Calculated properties

According to PBEsol, a two-dimensional (2D) nanosheet of gallium selenide (+2% biaxial strain in its plane) has an electron affinity χ of 4.15 eV.

According to PBEsol, Na2MgSn in P63/mmc has a volume of 27.2 Å3/atom. In experiments on it, the volume is 27.85 Å³/atom (293 K, diffraction).

At the PBE+D3(BJ) level, trigonal ordered GaSe0.5S0.5 in P3m1 (-4.5% biaxial strain in the (0001) plane, other dimensions held) shows a mean nearest-neighbor separation of 2.374 Å, a shortest S–neighbor distance in the first coordination shell of 2.330 Å and a distance from sulfur to the furthest atom in its first coordination sphere of 2.333 Å.

At the PET-OMat-S (machine-learned potential) level, monoclinic Pt3FeB4 in Pm shows a Hill shear modulus of 52.35 GPa and a polycrystalline Young's modulus (Hill) of 146.5 GPa.

According to r2SCAN, tetragonal ordered SnCdSe1.5Te0.5 in P4/mmm has a volume of 26.4 Å3/atom.

According to PBE, hexagonal MnInO3 in P6_3/mmc has a ρ of 6.006 g cm⁻³, a mean nearest-neighbor separation of 2.004 Å, an a of 3.424 Å, a c of 11.86 Å and a mean bond length between the Mn site and its 5 nearest neighbours of 1.961 Å.

At the PBEsol level, Na3MnCPO7 in P21/m (-2% uniaxial strain along [001]) shows a conduction-band effective mass of 0.54 m0.

According to PBE, Ge3Si2C in I-4m2 (remark: without LO-TO splitting) has a highest-frequency Γ mode without LO–TO splitting of 532 cm⁻¹.